Simulation summary

[r2SCAN+rVV10] 1T-hafnium(IV) sulfide (P-3m1, no. 164): total (electronic + ionic) dielectric constant = 25.2; vs measured: static permittivity 23.1 (CdI2 type, in the basal plane, 298 K, from oscillator fit to reflectance, infrared reflectance)
[r2SCAN meta-GGA] rhombohedral RbNbO3 (rubidium niobate) (R3m, no. 160): total (electronic + ionic) dielectric constant = 19.8; vs measured: RbNbO3 (Amm2): static permittivity 76 (powder, 200 K, dielectric measurement)